DFT results

compound	space group	case	expt.	method	volume per atom [Å3/atom]
ordered Ga$_{0.25}$Al$_{0.75}$Sb	P-4m2, No. 115	-	-	SCAN	29.2
Cu4Bi	I4/m	-	-	PBEsol	14.6
TiAl	Pmma, No. 51	-	-	optB88-vdW	16.1
BaSrCu3O5	Amm2	-2% biaxial strain in the (001) plane	-	r2SCAN	13.8
dehydroxylated pyrophyllite (Al$_2$Si$_4$O$_{11}$)	-	+0.75% biaxial strain in the (001) plane	unstrained Al2Si4O11 (P-1): volume = 13.06 Å³/atom (diffraction)	r2SCAN+D3(BJ)	13.0
ordered In$_{0.5}$Al$_{0.5}$P$_{0.5}$As$_{0.5}$	R3m, No. 160	-	-	SevenNet-l3i5 (machine-learned potential)	25.1
WMoGe4	P4/mmm	-	-	r2SCAN	15.0
ordered CdSn$_{0.5}$Ge$_{0.5}$P$_2$	I-4, No. 82	+1.2% biaxial strain in the (100) plane	-	HSE06	24.2
ordered Sn$_{0.5}$Si$_{0.5}$O$_2$	P222$_1$, No. 17	-	-	rigid-ion Morse (force field)	22.1
NiRh$_3$Al$_8$	Pm-3m, No. 221	-	-	r2SCAN+rVV10	16.0
HfIrCu	Cmcm	-1.6% biaxial strain in the (010) plane	-	HSE12+SOC	15.9
TiWPtAl$_3$	Amm2, No. 38	-	-	LDA	14.6
LaCdAsO	P4/nmm, No. 129	-	-	LDA	19.6
SnGeSi$_4$	Cm, No. 8	-	-	PBEsol	22.5
ordered Mg$_{0.5}$Hg$_{0.5}$Te	P-4m2, No. 115	-	-	MS0	34.1
ordered InP$_{0.75}$Sb$_{0.25}$	P-43m, No. 215	-	-	LDA	26.7